Calculated properties

formula  symmetry  case  functional  remark  result  observed
HfSn4S7Se3  P1, triclinic  P-on-Se substitution (site 1 of 3), site fraction 1/6  GGA-PBE  doubtful: it includes the strain energy of another functional's geometry  substitution energy 1.9 eV  -
Hf  Fm-3m  (110) surface, 18.7 Å film  rSCAN  -  work function 3.4 eV  Hf (P63/mmc): work function = 3.9 eV (commercially pure, 0.2-3% Zr)
MoN  P63/mmc  (10-10) surface, 7.4 Å film  GGA-PBEsol  -  E_surf 2.4 J/m^2  -
K4SeTe  R-3m  (11-20) surface, 8.3 Å film  GGA-PBEsol  -  ionization energy 3.8 eV  -
NbW2CN2  P-6m2  neutral W vacancy, 24-atom cell  GGA-PBEsol  doubtful  DOS near EF (about ±0.4 eV) 0.237 states/eV per atom  -
LiZn3  P6_3/mmc, hexagonal  (0001) slab, slab thickness = 6.4 Å  GGA-PBEsol  -  work function 4.2 eV  -
zinc-blende InSb  -  (110) slab, slab thickness = 11.7 Å  GGA-PBE  -  avg. NN distance rNN 2.861 angstrom; distance between the top and bottom atomic planes of the slab 9.940 angstrom; shortest nearest-neighbor distance 2.842 angstrom  -
α-Al  -  (311) slab, slab thickness = 6.1 Å  GGA-PBEsol  -  work function 4.2 eV  Al (Fm-3m): work function = 4.23 eV
BaLa2Cl8  C2/m, monoclinic  (100) slab, slab thickness = 4.2 Å  GGA-PBEsol  -  avg. NN distance rNN 2.831 angstrom; distance between the top and bottom atomic planes of the slab 3.324 angstrom; shortest nearest-neighbor distance 2.747 angstrom  -
In2CO  P3m1, trigonal  -  PW91  doubtful: it includes the strain energy of another functional's geometry  E_form -0.1 eV/atom  -
YSc5N6  C2/m  (100) surface, 13.8 Å film  PET-MAD-S 1.6 (machine-learned potential)  -  E_surf 1.6 J/m^2  -
Cs2LiGaH6  P-3m1, trigonal  -  GGA-PBEsol  -  average high-frequency dielectric constant 4.011; mean long-wavelength refractive index 2.003  -
CdSnAsP  I2_12_12_1, orthorhombic  -  r²SCAN  -  average volume per atom 27 Å^3/atom  -
Rh3Al  P6_3/mmc, hexagonal  (0001) slab, slab thickness = 6.5 Å  GGA-PBEsol  -  DOS near EF (about ±0.2 eV) 1.335 states/eV per atom  -
TaNb2C3  P-3m1, trigonal  (10-10) slab, slab thickness = 10.9 Å  GGA-PBE  -  work function 4.1 eV  -
FeB-type ZrSi  -  (010) slab, slab thickness = 9.5 Å  GGA-PBEsol  doubtful  DOS near EF (about ±0.2 eV) 0.380 states/eV per atom  -
ordered InAs0.5Sb0.5  Pmn2_1, orthorhombic  -  GGA-PBE  -  average volume per atom 33 Å^3/atom  -
ordered InGa0.5Al0.5O3  P-6m2, hexagonal  neutral vacancy on the O sublattice (next to 1 Ga and 3 In), relative to the pure elements, supercell of 30 atoms  r²SCAN  -  E_f 4.9 eV  -
ordered AlP0.75As0.25  Cm, monoclinic  neutral vacancy on the P sublattice (site 3 of 3), relative to the pure elements, supercell of 32 atoms  GGA-PBEsol  -  E_f 4.0 eV  -
monoclinic ZrO2  -  -  GGA-PBE  doubtful  avg. NN distance rNN 2.095 angstrom; a 5.192 angstrom; cell length b 5.245 angstrom; unit-cell parameter c 5.380 angstrom  a = 5.145, b = 5.208 Å (monoclinic (baddeleyite), on the paper's own axes)
SiCO4  Cc, monoclinic  (010) slab, slab thickness = 11.7 Å  GGA-PBE  -  theoretical band gap 3.1 eV  -
GeSi3  R3m  (11-20) surface, 7.8 Å film, hydrogen-capped  HSE06@PBE  -  theoretical band gap 1.8 eV  -
ordered Sn0.5Ge0.5Se  Pmc2_1, orthorhombic  -  LDA  -  average volume per atom 23 Å^3/atom  -
ordered Sn0.25Si0.75O2  Immm, orthorhombic  Ga-on-Si substitution (6-fold site), site fraction 1/12  GGA-PBE  -  substitution energy 3.6 eV  -